Simulation summary

DFT-HSE06 predicts that a nanosheet of BrCl₃N₄Zr₄ has a calculated E_g^dir of 2.933 eV.

DFT-HSE06 gives a nanosheet of ordered W₀.₅Mo₀.₅S₂ a calculated E_g^dir of 2.364 eV.

DFT-HSE06 gives HfO₈Ti₂Zr in I4̄, tetragonal a calculated E_g^dir of 4.951 eV.

DFT-HSE06 gives ordered Ge₀.₂Si₀.₈C in R3m, rhombohedral a calculated E_g^dir of 4.265 eV.

HSE06@PBE predicts that half-Heusler LiNZn ((110) plane strained biaxially by -0.8%) has a calculated E_g^dir of 1.974 eV. Experiment gives unstrained LiNZn (F-43m) a band gap of 1.98 eV (photoacoustic spectroscopy).

DFT-HSE06 predicts that cubic CsGeI₃ in Pm3̄m, cubic (with the lattice vectors of RbGeI₃) has a calculated E_g^dir of 0.498 eV. Experimentally, unstrained CsGeI3 (R3m) has a band gap of 1.6 eV.

DFT-PBE gives GeLi₈O₆ in P6₃cm, hexagonal a calculated E_g^dir of 3.987 eV.

PBE+D3(BJ) predicts that F₄Si in I4/mmm, tetragonal (P = 2 GPa) has a calculated E_g^dir of 6.546 eV.

DFT-PBE predicts that BaO₆PbSn₂ in P4/mmm, tetragonal ((001) plane strained biaxially by -0.8%) has a calculated E_g^dir of 1.516 eV.

WC gives BaCaO₆Ti₂ in P4/mmm, tetragonal ((110) plane strained biaxially by +2.4%) a calculated E_g^dir of 1.905 eV.

GW (G₀W₀@PBE) gives ordered Si₀.₅Ge₀.₅ in P3m1, trigonal a calculated E_g^dir of 1.153 eV.

DFT-HSE06 predicts that Hg₄PbSeTe₄ in R3m, rhombohedral has a calculated E_g^dir of 0.219 eV.